Simulation summary

DFT-LDA predicts that ordered Hf1.5Ti0.5RuPtSb2 (C2) (remark: doubtful: it includes the strain energy of another functional's geometry) has an energy of formation of -0.82 eV/atom.

HSE06 hybrid DFT predicts that TaCuO3 (R-3c) has a volume of 11.0 Å³/atom.

r2SCAN meta-GGA gives Ba3SrAsSbBr2 (Pm) a volume of 39.5 Å³/atom.

r2SCAN meta-GGA gives tetragonal PdO (uniaxial strain ε = +1% along [001]) a volume of 12.6 Å³/atom. Measurements on unstrained PdO (P42/mmc) find a volume of 12.23 Å³/atom (diffraction).

HSE06 hybrid DFT gives Cu3SbTe4 (I-42m) a computed band gap of 0.00 eV.

DFT (PBEsol) predicts that Mg2AuZn3 (R-3m) has a density of states within about 0.2 eV of the Fermi level of 0.261 states/eV per atom, a Drude plasma energy (mean over directions) of 6.375 eV, a Drude plasma energy (in the basal plane) of 6.325 eV, a Drude plasma energy (along c) of 6.475 eV, a resistivity times mean free path, ρλ (mean over directions) of 12.96 10⁻¹⁶ Ω m² and a resistivity times mean free path, ρλ (in the basal plane) of 13.18 10⁻¹⁶ Ω m².

r2SCAN meta-GGA gives RuRh (P-6m2) a lattice constant a of 2.707 Å, a lattice constant c of 4.303 Å, a density of 12.41 g/cm³ and a mean distance to the nearest neighbour of 2.659 Å.

optB88-vdW predicts that AuPtMg2Ba (I4mm) has an energy of formation of -0.82 eV/atom.

HSEsol gives Ga2InP3 (I-4m2) a computed smallest direct gap of 1.987 eV.

r2SCAN meta-GGA gives scheelite-type LaAsO4 (under 1.5 GPa) a computed band gap of 5.01 eV.

r2SCAN+rVV10+SOC gives Ir2LaB2N (I4/mmm) (uniaxial strain ε = +1.6% along [001]) a computed band gap of 0.00 eV.

HISS predicts that LaYAl2 (P4/mmm) (remark: without LO-TO splitting) has a top optical phonon of 223 cm-1.

r2SCAN meta-GGA predicts that Hg6S3Se2Te (P3m1) (remark: doubtful: two programs disagree under PBEsol) has a mean distance to the nearest neighbour of 2.617 Å and a lattice constant c of 21.28 Å.

r2SCAN meta-GGA gives AlIrS (Pmn2_1) a computed band gap of 0.79 eV.

DFT (PBEsol) predicts that SrInAs (P3m1) (remark: without LO-TO splitting) has a top optical phonon of 166 cm-1.

SevenNet-0 (machine-learned potential) predicts that Co2TaTiGe2 (P4mm) (remark: doubtful: it relaxed to a cell whose proportions differ from the given one's by over 8%) has a volume of 14.4 Å³/atom.

PET-OMAD-S (machine-learned potential) gives BaPtZnIn (R3m) a lowest optical phonon at the zone centre (negative if imaginary) of 57.94 cm⁻¹.

r2SCAN meta-GGA predicts that MgSe (Cmc2_1) has an elastic Debye temperature of 260.8 K.

HSE06 hybrid DFT predicts that La2YNi2 (Cmmm) has a bulk modulus of 53 GPa.

DFT (PBEsol) gives CaLi2Na2P2 (R-3m) (uniaxial strain ε = -2.4% along [1-100]) a computed band gap of 1.05 eV.

PET-OMat-S (machine-learned potential) predicts that LiNa2SbS4 (P-42m) has a bulk modulus of 8 GPa.

DFT (PBEsol) gives Ge5C3 (I-42m) a lowest optical phonon at the zone centre (negative if imaginary) of 140.2 cm⁻¹.

r2SCAN meta-GGA predicts that AlYO3 (Pnma) (uniaxial strain ε = +2.4% along [100]) has a computed smallest direct gap of 6.283 eV.

DFT (PBEsol) gives Sn4PbSeTe4 (I4mm) (ε_biax = +3% in the (100) plane, all other strains zero) an energy relative to the unstrained cell of 14.55 meV/atom and a mean in-plane stress, positive in tension of 2.236 GPa.